DFT results

We ran r²SCAN on the (001) surface of Li4Sn3 [Immm] and found that its work function is 2.88 eV.
When the Sr2Ge3(1 1 1) surface [#63] is calculated with r²SCAN, the work function is 3.20 eV.
We ran r²SCAN, with independent particles on Al3Ti2Hf3 [#193] and found that its film's extinction coefficient k at 365 nm is 2.31 and its film's refractive index n at 365 nm is 2.18.
We ran r²SCAN+rVV10 on Er3TlTe2 [#71] (remark: without scattering by electrons; metallic, and in good metals electrons carry most of the heat; the lattice part leaves out scattering by electrons, so may be too high) and found that its lattice thermal conductivity along a at 300 K by the Boltzmann equation in r2SCAN is 8.58 W/(m K), its lattice thermal conductivity along b at 300 K by the Boltzmann equation in r2SCAN is 16.22 W/(m K), its lattice thermal conductivity along c at 300 K by the Boltzmann equation in r2SCAN is 7.97 W/(m K), its mean lattice thermal conductivity with one isotope of each element at 300 K by the Boltzmann equation in r2SCAN is 11.08 W/(m K) and its lattice thermal conductivity in its best direction at 300 K by the Boltzmann equation in r2SCAN is 16.22 W/(m K).
We ran r²SCAN+rVV10 on ordered Mg0.75Hg0.25Te [#121] and found that its volume is 33.8 Å³/atom.
When PrNHCl [Pnma] is calculated with rev-vdW-DF2 (remark: 4f moments left out), the net magnetic moment is 0.00 μB/atom.
When PdRb2P2 [#63] is calculated with r²SCAN, the computed band gap is 1.25 eV.
When rhombohedral lanthanum aluminate [#167] (temperature: 300) is calculated with Boltzmann equation in the hybrid HSE06, the mean lattice thermal conductivity at 300 K by the Boltzmann equation in HSE06 is 8.96 W/(m K), the lattice thermal conductivity in its worst direction at 300 K by the Boltzmann equation in HSE06 is 8.07 W/(m K), the ratio of the best direction's lattice thermal conductivity to the worst's at 300 K by the Boltzmann equation in HSE06 is 1.33, the mean width of the phonons, as a share of their frequency, at 300 K by the Boltzmann equation in HSE06 is 2.20 % and the share of the lattice thermal conductivity that is tunnelling between modes at 300 K by the Boltzmann equation in HSE06 is 8.00 %. In experiments on it, the thermal conductivity is 11.5 W/(m K) (295 K, dc heated bar).
We ran LDA on NiY4S3 [#166] and found that its formation energy is -1.72 eV/atom.
When a (20-21) slab of kotulskite (palladium monotelluride) [#194] is calculated with r²SCAN, the work function is 4.90 eV.
We ran r²SCAN on zirconium pentatelluride [#63] and found that its spin polarisation of the current, negative for the minority spin is 0.00 %, its lowest plasma frequency of any direction is 0.15 eV, its highest plasma frequency of any direction is 0.91 eV, its resistivity times mean free path is 510.6 10⁻¹⁶ Ω m², its resistivity times mean free path, along the best axis is 335.2 10⁻¹⁶ Ω m² and its root-mean-square Fermi velocity is 4.35 10⁵ m/s.
When the (2-1-16) surface of MnTi3Se6 [R-3] is calculated with r²SCAN, the surface energy is 0.40 J/m2.